DFT results

compound & space group & system & theory & remark & result & expt. \\
\hline
CuPt-ordered GaAlAs$_{2}$ & - & - & DFT-PBE & - & G$_{VRH}$ 40.22 GPa; Young's modulus (Voigt–Reuss–Hill average) 99.85 GPa; Hill-averaged Poisson ratio 0.241; empirically estimated Vickers hardness 6.073 GPa; speed of sound (longitudinal, polycrystalline) 5.220 km s⁻¹ & - \\
Ga2AlSb3 & I-4m2 & - & MACE-MPA-0 (machine-learned potential) & - & elastic constant C$_{44}$ 35.10 GPa; Hill-averaged Poisson ratio 0.283; empirically estimated Vickers hardness 3.866 GPa; speed of sound (longitudinal, polycrystalline) 4.141 km s⁻¹; polycrystalline transverse sound velocity 2.277 km s⁻¹; elastic-constant Debye temperature T$_{D}$ 243.7 K & - \\
fcc aluminum & - & - & r2SCAN+D3(BJ) & - & D(E) averaged from about 0.2 eV below to about 0.2 eV above E$_{F}$ 0.349 states/eV per atom; ⟨v$_{F}$⟩ 15.28 10⁵ m/s; G$_{VRH}$ 48.72 GPa; Young's modulus (Voigt–Reuss–Hill average) 125.3 GPa; elastic constant C$_{11}$ 153.4 GPa; elastic constant C$_{12}$ 69.56 GPa & shear modulus 26 GPa (fcc), Young's modulus 71 GPa (face-centered cubic), C11 106.75 GPa (single crystal, 298 K), C12 62 GPa (fcc, single crystal, 298 K) \\
AgIn$_{2}$Sn$_{2}$ & I4/mmm & - & optB88-vdW & without LO-TO splitting & highest-frequency Γ mode without LO–TO splitting 110 cm-1 & - \\
copper & Cmcm & - & DFT-r2SCAN & - & volume per atom 12.0 Å3/atom & Cu (Fm-3m): volume 11.81 Å³/atom (diffraction) \\
TaRuN$_{2}$ & P-3m1 & - & DFT-PBE & - & D(E) averaged from about 0.4 eV below to about 0.4 eV above E$_{F}$ 0.595 states/eV per atom; G$_{VRH}$ 125.4 GPa; Young's modulus (Voigt–Reuss–Hill average) 330.8 GPa; elastic constant C$_{11}$ 420.1 GPa; elastic constant C$_{12}$ 222.8 GPa; elastic constant C$_{13}$ 219.3 GPa & - \\
BiRuO$_{3}$ & P4mm & at 10 gigapascals & rev-vdW-DF2 & - & calculated bandgap energy 0.00 eV & - \\
Mn$_{3}$AlC & Pm-3m & at 10 gigapascals & DFT-r2SCAN & - & magnetic moment 1.72 μ_B/atom & Mn3AlC (Pm-3m): net moment 0.72 μB/atom (extrapolated to 0 K, from the saturation magnetisation, on an induction-melted alloy) \\
Ba$_{2}$LaTaO$_{6}$ & R-3 & at 4 gigapascals & PET-OMAD-S (machine-learned potential) & - & volume per atom 15.6 Å3/atom & - \\
B2 CuZr & - & - & r2SCAN+rVV10 & - & D(E) averaged from about 0.2 eV below to about 0.2 eV above E$_{F}$ 1.410 states/eV per atom; ⟨v$_{F}$⟩ 2.866 10⁵ m/s; maximum site-projected spin moment 0.001 μ_B & - \\
SnPbSeTe & R3m & -3.6% uniaxial strain along [0001] & rev-vdW-DF2 & - & volume per atom 30.4 Å3/atom & - \\
BiSbS$_{3}$ & - & sheet, uniaxial ΔL/L$_{0}$ = -0.75% along the in-plane direction orthogonal to a shortest lattice vector & HSE06@PBE & - & calculated bandgap energy 1.41 eV & - \\
PbNbO$_{3}$ & Pm-3m & - & SevenNet-l3i5 (machine-learned potential) & without LO-TO splitting & highest-frequency Γ mode without LO–TO splitting 471 cm-1 & - \\
CsRbAu2O4 & Amm2 & - & HSE06@PBE & - & calculated min. direct gap 3.729 eV & - \\
Al$_4$GaInN$_6$ & Cm & - & DFT-PBE & - & shortest bond length from In to its first coordination sphere 2.100 Å; longest center-to-vertex distance in the In coordination polyhedron 2.156 Å & - \\
GaNbTe$_{4}$ & P2/m & - & PBE+D3(BJ) & - & E$_{f}$ -0.21 eV per atom & - \\
HfNiGe & F-43m & - & MACE-MPA-0 (machine-learned potential) & - & frequency of the lowest Γ-point optical mode (negative values denote imaginary frequencies) 178.6 cm-1 & - \\
Al$_{4}$Se$_{3}$S & P-6m2 & - & PET-MAD-S 1.6+D3(BJ) (machine-learned potential) & - & G$_{VRH}$ 18.50 GPa; Young's modulus (Voigt–Reuss–Hill average) 46.54 GPa; elastic constant C$_{11}$ 104.9 GPa; elastic constant C$_{12}$ 29.33 GPa; elastic constant C$_{13}$ 9.28 GPa; elastic constant C$_{33}$ 33.56 GPa & - \\
Hf$_{2}$NbN$_{3}$ & P-3m1 & +4.5% [0001] uniaxial strain & DFT-PBE & - & volume per atom 11.6 Å3/atom & - \\
Ga4TeSe3 & P-3m1 & - & r2SCAN+D4 & - & calculated bandgap energy 1.11 eV & - \\
Rb$_{2}$Ca$_{2}$AsSb & P4mm & - & PBEsol+D3(BJ) & - & volume per atom 34.7 Å3/atom & - \\
InGa$_{3}$Se$_{3}$S & P3m1 & (0001) in-plane biaxial strain of +1% & rev-vdW-DF2 & - & hole conductivity effective mass (directional harmonic mean) 0.146 m0; strain-induced change in total energy 1.378 meV per atom; average of the two in-plane principal stresses (tension taken as positive) 0.950 GPa & - \\
wurtzite gallium nitride & - & +2% biaxial (0001) strain at constant perpendicular cell length & DFT-r2SCAN & - & static dielectric constant κ 10.6 & unstrained GaN (P63mc): static permittivity 8.9 (300 K) \\
MgZnTe2 & R3m & - & GW (G0W0@PBE) & - & calculated bandgap energy 2.42 eV & - \\
PdSiAs & F-43m & - & DFT-PBE & - & D(E) averaged from about 0.2 eV below to about 0.2 eV above E$_{F}$ 0.545 states/eV per atom; ⟨v$_{F}$⟩ 7.002 10⁵ m/s & - \\
B$_{6}$AlSb$_{7}$ & Cm & - & DFT-PBE & - & E$_{f}$ 0.38 eV per atom & - \\
GaAlNAs & P3m1 & - & DFT-PBEsol & - & volume per atom 16.5 Å3/atom & - \\
Cu$_{2}$SiP$_{2}$ & Pmmm & at 5 gigapascals & DFT-r2SCAN & doubtful & D(E) averaged from about 0.2 eV below to about 0.2 eV above E$_{F}$ 0.351 states/eV per atom & - \\
MgScS$_{2}$I & I-4m2 & (001) in-plane biaxial strain of +1.5% & DFT-r2SCAN & - & strain-induced change in total energy 1.894 meV per atom; average of the two in-plane principal stresses (tension taken as positive) 0.775 GPa & - \\
CuBiV$_{2}$O$_{7}$ & C2 & - & DFT-PBEsol & - & ρ$_{calc}$ 5.527 g/cm³; average nearest-neighbor distance ⟨d$_{NN}$⟩ 1.785 Å; lattice parameter a 6.873 Å; unit-cell edge length b 8.696 Å; unit-cell parameter c 4.932 Å; conventional-cell β 97.52 degrees & - \\
C$_{2}$Si & P3m1 & (0001) in-plane biaxial strain of -1.2% & CHGNet 0.3.0 (machine-learned potential) & without LO-TO splitting & highest-frequency Γ mode without LO–TO splitting 966 cm-1 & - \\
MnRu$_{3}$ & P4/mmm & in the MnFe$_{3}$ lattice & DFT-PBEsol & - & magnetic moment 0.56 μ_B/atom & - \\